Simulation summary

- CdTe, -0.5% axial strain in the [001] direction: r2SCAN calculated VBM–CBM gap 1.14 eV [experimental value: unstrained CdTe (F-43m): band gap 1.5 eV (bulk)]
- rutile TiO2 in P4_2/mnm: HSEsol calculated VBM–CBM gap 3.36 eV [experimental value: band gap 3.03 eV (rutile)]
- CdPb3O4 in P4mm: MACE-MPA-0+D3(BJ) (machine-learned potential) elastic modulus C11 61.45 GPa, elastic modulus C12 63.18 GPa, elastic modulus C13 18.18 GPa, elastic modulus C33 24.11 GPa, elastic modulus C44 10.04 GPa
- ordered WReS3.5Se0.5 in P3m1: PBE+D3(BJ) density 8.309 g/cm3, average nearest-neighbour interatomic distance 2.409 angstrom, a-axis lattice constant 3.150 angstrom, c lattice constant 24.26 angstrom, avg. NN distance at the W site (6 neighbors) 2.408 angstrom
- ordered CuIn0.5Ga0.5O2 in Pnnm, (100) in-plane biaxial strain of -1%: BLYP total energy per atom referenced to zero strain 2.143 meV/atom, average in-plane stress (tensile positive) -2.596 GPa
- Cs3Bi in Fm-3m: r2SCAN+D4 calculated minimum vertical band gap 1.168 eV
- ordered Ta0.5Nb0.5Al2 in P2: PET-MAD-S 1.6 (machine-learned potential) (remark: without LO-TO splitting) highest Γ-point phonon frequency 354 1/cm
- Ge3C in P3m1, (0001) in-plane biaxial strain of +0.8%: r2SCAN atomic volume 17.5 Å^3/atom
- Rb2ThF6 in P-62m: r2SCAN static dielectric constant ε_0 7.7
- SnCO4 in Cc: PBE calculated VBM–CBM gap 1.67 eV
- ordered Ta0.75Nb0.25C in Cmmm: PET-OMat-S (machine-learned potential) (remark: without LO-TO splitting) highest Γ-point phonon frequency 657 1/cm
- AuAl2Bi2 in C2/c: PBEsol minimum distance from Al to its nearest neighbors 2.558 angstrom, maximum first-shell bond length around aluminum 2.598 angstrom
- 4H-Ba0.5Sr0.5MnO3: r2SCAN max. atomic spin moment m_s 2.790 μ_B
- Bi2O2ClBr, sheet: PBEsol a-axis lattice constant 3.866 angstrom, lattice parameter b 7.727 angstrom, average nearest-neighbour interatomic distance 2.572 angstrom, distance between the outermost atomic planes 5.693 angstrom
- SnWS2Se2 in P3m1: rev-vdW-DF2 heat of formation -0.31 eV atom⁻¹
- CrSnO4 in Cmmm: PBEsol max. atomic spin moment m_s 2.044 μ_B
- LuAgSe2 in P2_12_12_1, +1.2% axial strain in the [100] direction: r2SCAN atomic volume 24.1 Å^3/atom
- YSc2In3N6 in P3m1: PET-MAD-S 1.6 (machine-learned potential) atomic volume 12.4 Å^3/atom
- Al2PSb in R3m, -3% uniaxial strain along [0001], other dimensions held: HSE06@PBE calculated VBM–CBM gap 1.06 eV
- Ga2AlN3 in Imm2: PBEsol (remark: without LO-TO splitting) highest Γ-point phonon frequency 698 1/cm
- HfZr2Ti3N6 in C2/m, -1% biaxial strain in the (001) plane: PET-OMat-S (machine-learned potential) atomic volume 10.8 Å^3/atom
- V2TaMoO8 in Cmmm, -2.25% uniaxial strain along [100], other dimensions held: PBE net magnetic moment μ 0.39 μ_B/atom
- PbGe3 in R3m: PET-OMAD-S (machine-learned potential) elastic modulus C44 15.93 GPa, isotropic Poisson ratio (VRH) 0.327, polycrystalline longitudinal elastic wave velocity v_l 3.341 km s⁻¹, S-wave velocity of the polycrystalline material 1.695 km s⁻¹, Debye temperature Θ_D from the average sound velocity 188.1 K
- ScBa2Cu3O7 in Pmmm: MACE-MPA-0 (machine-learned potential) atomic volume 13.4 Å^3/atom